Computed values

- Al6N2P3As [Cm]: DD-r2SCANH calculated width of the largest electronic gap close to EF 1.720 eV, calculated electronic gap between occupied and empty levels 1.720 eV
- La2ZnVO6 [R-3], neutral vanadium-on-La antisite, cell size N_atoms = 30: HSE (remark: doubtful) calculated width of the largest electronic gap close to EF 2.356 eV
- In5Al2P7 [P1], Si incorporated on the In sublattice (site 2 of 5), site fraction 1/10: HSE calculated width of the largest electronic gap close to EF 1.967 eV, calculated electronic gap between occupied and empty levels 0.000 eV
- RbLiPdF6 [P312]: HSE12s calculated width of the largest electronic gap close to EF 5.412 eV, calculated electronic gap between occupied and empty levels 5.412 eV
- In2Ga4BP7 [Cm], Si incorporated on the In sublattice (site 2 of 2), site fraction 1/4: WC calculated width of the largest electronic gap close to EF 0.835 eV, calculated electronic gap between occupied and empty levels 0.000 eV
- ordered In0.75Al0.25Sb [Cm], Bi incorporated on the Sb sublattice (site 6 of 8), site fraction 1/16: r2SCAN+rVV10 calculated width of the largest electronic gap close to EF 0.409 eV, calculated electronic gap between occupied and empty levels 0.409 eV
- Y3Al5O12 garnet, Hf incorporated on the Y sublattice, site fraction 1/12: r²SCAN calculated width of the largest electronic gap close to EF 4.495 eV, calculated electronic gap between occupied and empty levels 0.473 eV [lab value: undoped Y3Al5O12 (Ia-3d): optical gap = 6.9 eV (295 K, host exciton peak)]
- NaTlCdTe2 [C2/m], In substituting for Cd, 1 in 6: HSE calculated width of the largest electronic gap close to EF 0.750 eV, calculated electronic gap between occupied and empty levels 0.000 eV
- Ba2Ca2PBiO [I4mm], Sr incorporated on the Ba sublattice (6-fold site), site fraction 1/10: HSE calculated width of the largest electronic gap close to EF 0.962 eV, calculated electronic gap between occupied and empty levels 0.962 eV
- MgZn2S3 [I-4m2], neutral S vacancy (next to 4 Zn), cell size N_atoms = 30: PBEsol+D3(BJ) calculated width of the largest electronic gap close to EF 2.243 eV, calculated electronic gap between occupied and empty levels 2.243 eV
- Sc2GaAl3N6 [P3m1]: AK13 calculated width of the largest electronic gap close to EF 1.743 eV, calculated electronic gap between occupied and empty levels 1.743 eV
- MnGa2O4 [I-4], neutral O vacancy, 35-atom cell: HISS calculated width of the largest electronic gap close to EF 3.705 eV, calculated electronic gap between occupied and empty levels 3.705 eV, total spin moment per cell 25 μB, maximum atom-resolved spin moment 4.359 μB
- CdZn5S2Se4 [P1], N substituting for Se (site 2 of 4), 1 in 8: HSE calculated width of the largest electronic gap close to EF 2.117 eV, calculated electronic gap between occupied and empty levels 0.000 eV
- barium sulphate [Pnma], neutral O vacancy (site 2 of 3), cell size N_atoms = 48: GW (G0W0@r2SCAN) calculated width of the largest electronic gap close to EF 7.917 eV, calculated electronic gap between occupied and empty levels 7.917 eV
- Ga4P2AsSb [P-4m2]: GGA-PBEsol calculated width of the largest electronic gap close to EF 0.440 eV, calculated electronic gap between occupied and empty levels 0.440 eV
- shcherbinaite (vanadia), As incorporated on the vanadium sublattice, 25% As doping: r2SCAN+D3(BJ)-ATM calculated width of the largest electronic gap close to EF 1.228 eV, calculated electronic gap between occupied and empty levels 1.228 eV [lab value: undoped V2O5 (Pmmn): band gap = 2.1 eV]